Relaxed structures from a DFT study of In on Hf's site in HfO2 (P42/nmc)

They can include metastable forms and reference structures, such as a clean host or a free molecule. Learned potentials proposed many of the starting structures, and made any amorphous part.

A periodic cell (Hf19InO40, charge +1), relaxed in r2SCAN with forces of up to 0.32 eV/Å left:
60
Lattice="3.5764 7.1528 -5.2019 3.5764 7.1528 5.2019 7.1528 -3.5764 -5.2019" pbc="T T T"
O 9.812 2.541 -8.093
O 8.065 4.49 -7.566
Hf 6.234 4.513 -6.523
Hf 9.752 4.583 -6.415
O 6.31 2.687 -5.57
O 9.725 2.743 -5.54
O 6.027 6.35 -5.469
O 13.696 9.883 -5.508
O 9.836 6.381 -5.45
O 8.035 1.017 -5.005
O 4.506 4.308 -5.015
O 8.007 4.615 -4.994
O 7.96 8.104 -5.01
O 11.723 8.11 -4.985
Hf 4.47 2.542 -3.958
Hf 8.034 2.811 -3.976
Hf 8.08 -0.617 -3.871
Hf 4.464 5.953 -3.884
Hf 11.649 6.291 -3.933
Hf 8.036 6.387 -3.889
Hf 8.069 9.847 -3.9
Hf 11.635 9.843 -3.9
O 4.47 8.031 -3.747
O 2.701 2.608 -2.903
O 6.252 2.665 -2.947
O 9.807 2.721 -2.936
O 6.268 6.148 -2.876
O 9.81 6.178 -2.891
O 9.852 9.923 -2.93
O 6.301 9.995 -2.888
O 6.28 -0.872 -2.835
O 4.518 0.906 -2.393
O 8.063 0.927 -2.37
O 4.447 4.42 -2.367
O 8.001 4.409 -2.382
O 11.586 7.969 -2.393
O 8.125 8.061 -2.432
O 8.074 11.725 -2.37
O 4.46 8.015 -2.263
Hf 2.756 0.913 -1.394
Hf 6.283 0.957 -1.356
Hf 9.774 4.429 -1.417
Hf 2.626 4.497 -1.302
Hf 6.237 4.48 -1.349
In 6.369 7.98 -1.272
Hf 9.876 7.974 -1.29
Hf 6.302 11.59 -1.31
O 2.387 2.605 -0.301
O 6.23 2.711 -0.304
O 10.108 6.139 -0.281
O 6.215 6.164 -0.197
O 6.251 9.8 -0.25
O 4.283 4.447 0.233
O 8.151 4.433 0.211
O 8.217 7.918 0.235
O 4.324 8.054 0.303
Hf 8.083 6.161 1.313
Hf 4.487 6.252 1.303
O 6.316 6.284 2.33
O 4.484 7.993 2.966

A periodic cell (Hf47InO96, charge +1), relaxed in r2SCAN:
144
Lattice="0 -7.1528 10.4038 7.1528 -10.7293 0 7.1528 10.7293 0" pbc="T T T"
O 8.034 -6.074 0.217
O 8.042 -2.651 0.229
O 4.355 0.885 0.219
O 8.041 7.817 0.227
O 4.626 -6.342 0.283
O 4.336 -2.624 0.274
O 11.762 -2.631 0.297
O 8.048 0.883 0.255
O 11.729 0.873 0.254
O 4.313 4.381 0.285
O 8.05 4.413 0.262
Hf 4.478 -4.475 1.241
Hf 8.053 -7.763 1.317
Hf 11.624 -4.495 1.256
Hf 8.064 -4.356 1.327
Hf 0.902 -1.221 1.324
Hf 4.477 -0.877 1.304
Hf 8.056 -0.89 1.3
Hf 11.634 -0.892 1.336
Hf 4.486 2.638 1.325
Hf 8.058 2.645 1.308
Hf 11.638 2.652 1.322
O 8.057 -9.859 1.424
Hf 8.055 6.112 1.357
O 6.257 -8.027 2.345
O 9.856 -7.924 2.305
O 2.69 -4.51 2.296
O 6.275 -4.491 2.28
O 9.836 -4.485 2.301
O 2.708 -1.063 2.309
O 6.262 -0.955 2.285
O 9.835 -0.911 2.303
O 9.839 2.64 2.3
O 6.274 2.695 2.305
O 6.269 6.234 2.303
O 13.411 -0.965 2.351
O 4.538 0.879 2.801
O 8.039 -9.87 2.9
O 4.454 -6.264 2.865
O 8.041 -6.266 2.857
O 4.502 -2.763 2.882
O 0.895 -2.726 2.869
O 8.061 -2.698 2.857
O 11.608 -2.729 2.884
O 8.036 0.869 2.86
O 11.599 0.863 2.872
O 4.506 4.496 2.882
O 8.065 4.454 2.914
Hf 6.233 -6.27 3.876
Hf 9.869 -6.31 3.877
Hf 2.713 -6.237 3.932
Hf 2.727 -2.664 3.888
Hf 6.269 -2.696 3.887
Hf 9.844 -2.713 3.915
Hf 13.389 -2.704 3.897
In 2.777 0.866 3.932
Hf 6.267 0.888 3.924
Hf 9.799 0.891 3.909
Hf 6.257 4.466 3.919
Hf 6.149 -9.86 3.974
O 6.174 -11.666 4.922
O 6.182 -8.039 4.912
O 6.275 -4.482 4.895
O 9.829 -4.517 4.901
O 13.399 -4.485 4.923
O 2.683 -4.446 4.917
O 6.343 -0.913 4.888
O 9.843 -0.901 4.899
O 6.301 2.678 4.912
O 9.866 2.677 4.904
O 9.847 -8.047 4.977
O 2.687 -0.942 4.993
O 7.92 -9.862 5.428
O 4.496 -9.851 5.475
O 8.019 -6.294 5.456
O 11.643 -6.288 5.462
O 4.451 -6.239 5.454
O 0.844 -2.693 5.479
O 4.516 -2.674 5.471
O 8.085 -2.704 5.471
O 11.579 -2.715 5.479
O 4.598 0.864 5.511
O 8.085 0.903 5.48
O 8.07 4.473 5.573
Hf 8.057 -11.639 6.483
Hf 8.061 -8.083 6.451
Hf 11.602 -8.067 6.491
Hf 4.488 -8.038 6.471
Hf 4.484 -4.458 6.475
Hf 8.055 -4.5 6.45
Hf 11.611 -4.499 6.474
Hf 0.888 -4.446 6.536
Hf 4.455 -0.909 6.528
Hf 8.049 -0.906 6.477
Hf 11.628 -0.927 6.501
Hf 8.041 2.668 6.542
O 6.266 -11.657 7.51
O 9.823 -11.657 7.543
O 6.28 -8.088 7.493
O 9.815 -8.098 7.524
O 2.707 -8.006 7.51
O 2.711 -4.532 7.513
O 6.277 -4.455 7.491
O 9.823 -4.463 7.498
O 13.379 -4.538 7.522
O 6.269 -0.906 7.506
O 9.829 -0.889 7.507
O 6.23 2.71 7.524
O 8.05 -9.872 8.045
O 4.539 -6.28 8.019
O 11.553 -6.289 8.04
O 8.047 -13.478 8.07
O 4.455 -9.831 8.067
O 8.05 -6.266 8.056
O 4.455 -2.715 8.078
O 8.049 -2.676 8.074
O 11.634 -2.7 8.071
O 4.475 0.874 8.099
O 8.043 0.921 8.072
O 0.887 -6.283 8.261
Hf 6.252 -9.814 9.044
Hf 2.767 -6.279 9.017
Hf 13.319 -6.28 9.037
Hf 6.259 -13.407 9.117
Hf 2.681 -9.869 9.108
Hf 9.828 -9.821 9.072
Hf 6.287 -6.27 9.071
Hf 9.803 -6.274 9.092
Hf 2.676 -2.691 9.129
Hf 6.258 -2.728 9.051
Hf 9.839 -2.726 9.053
Hf 6.263 0.86 9.124
O 6.51 -15.277 10.123
O 6.138 -11.566 10.076
O 9.933 -11.573 10.11
O 2.412 -8.007 10.109
O 6.212 -8.037 10.097
O 9.868 -8.045 10.122
O 2.389 -4.553 10.102
O 6.213 -4.501 10.106
O 9.883 -4.497 10.108
O 6.129 -0.983 10.088
O 9.964 -0.974 10.085
O 6.52 2.717 10.125

A periodic cell (Hf19InO40, charge +1), relaxed in HSE06 with forces of up to 0.13 eV/Å left:
60
Lattice="3.5764 7.1528 -5.2019 3.5764 7.1528 5.2019 7.1528 -3.5764 -5.2019" pbc="T T T"
O 9.818 2.55 -8.077
O 8.07 4.477 -7.589
Hf 6.244 4.507 -6.533
Hf 9.76 4.582 -6.409
O 6.309 2.689 -5.549
O 9.724 2.738 -5.524
O 6.029 6.348 -5.462
O 13.684 9.891 -5.49
O 9.835 6.382 -5.429
O 8.033 1.012 -5.026
O 4.488 4.308 -5.038
O 8.004 4.613 -5.012
O 7.962 8.104 -5.02
O 11.733 8.107 -5.003
Hf 4.475 2.543 -3.956
Hf 8.033 2.809 -3.98
Hf 8.081 -0.615 -3.873
Hf 4.464 5.949 -3.888
Hf 11.641 6.291 -3.933
Hf 8.029 6.383 -3.892
Hf 11.636 9.844 -3.896
Hf 8.066 9.856 -3.903
O 4.48 8.03 -3.707
O 2.699 2.617 -2.894
O 6.253 2.662 -2.928
O 9.808 2.722 -2.921
O 6.264 6.137 -2.87
O 9.803 6.193 -2.867
O 9.849 9.909 -2.907
O 6.3 10.006 -2.882
O 6.287 -0.878 -2.811
O 4.517 0.9 -2.408
O 8.061 0.936 -2.385
O 4.447 4.411 -2.383
O 7.999 4.412 -2.404
O 11.588 7.978 -2.413
O 8.108 8.06 -2.438
O 8.079 11.719 -2.389
O 4.475 8.016 -2.272
Hf 2.763 0.91 -1.398
Hf 6.284 0.958 -1.355
Hf 9.766 4.427 -1.424
Hf 2.629 4.495 -1.308
Hf 6.235 4.483 -1.346
In 6.371 7.982 -1.271
Hf 9.871 7.973 -1.295
Hf 6.303 11.587 -1.315
O 2.395 2.604 -0.291
O 6.236 2.706 -0.283
O 10.095 6.133 -0.26
O 6.218 6.183 -0.195
O 6.248 9.787 -0.242
O 8.127 4.438 0.187
O 4.303 4.453 0.212
O 8.232 7.921 0.226
O 4.305 8.056 0.299
Hf 8.095 6.164 1.313
Hf 4.484 6.255 1.303
O 6.317 6.28 2.334
O 4.485 7.998 2.958

A periodic cell (Hf19InO40, charge +1), relaxed in DD-RSH-CAM with forces of up to 0.11 eV/Å left:
60
Lattice="3.5764 7.1528 -5.2019 3.5764 7.1528 5.2019 7.1528 -3.5764 -5.2019" pbc="T T T"
O 9.817 2.544 -8.082
O 8.07 4.482 -7.585
Hf 6.244 4.507 -6.533
Hf 9.759 4.583 -6.407
O 6.31 2.69 -5.554
O 9.721 2.738 -5.529
O 6.032 6.346 -5.466
O 13.679 9.889 -5.492
O 9.835 6.382 -5.434
O 8.032 1.011 -5.021
O 4.487 4.308 -5.033
O 8.009 4.612 -5.008
O 7.961 8.104 -5.015
O 11.731 8.105 -4.999
Hf 4.475 2.543 -3.956
Hf 8.035 2.808 -3.981
Hf 8.081 -0.615 -3.872
Hf 4.464 5.949 -3.887
Hf 11.639 6.291 -3.933
Hf 8.031 6.382 -3.892
Hf 11.636 9.843 -3.898
Hf 8.066 9.857 -3.905
O 4.479 8.03 -3.689
O 2.698 2.613 -2.898
O 6.254 2.66 -2.934
O 9.809 2.726 -2.926
O 6.266 6.132 -2.875
O 9.805 6.191 -2.87
O 9.849 9.912 -2.913
O 6.301 10.011 -2.887
O 6.286 -0.874 -2.815
O 4.516 0.903 -2.404
O 8.063 0.932 -2.382
O 4.446 4.416 -2.382
O 8 4.41 -2.4
O 11.588 7.979 -2.408
O 8.109 8.056 -2.433
O 8.08 11.718 -2.385
O 4.476 8.018 -2.27
Hf 2.763 0.91 -1.398
Hf 6.284 0.957 -1.358
Hf 9.767 4.426 -1.425
Hf 2.628 4.497 -1.308
Hf 6.235 4.485 -1.348
In 6.373 7.981 -1.27
Hf 9.871 7.973 -1.293
Hf 6.304 11.584 -1.315
O 2.398 2.606 -0.294
O 6.235 2.706 -0.291
O 10.091 6.135 -0.263
O 6.218 6.184 -0.201
O 6.25 9.787 -0.247
O 8.127 4.438 0.192
O 4.303 4.456 0.216
O 8.23 7.924 0.229
O 4.303 8.056 0.305
Hf 8.095 6.165 1.314
Hf 4.483 6.254 1.304
O 6.317 6.282 2.33
O 4.485 7.996 2.965
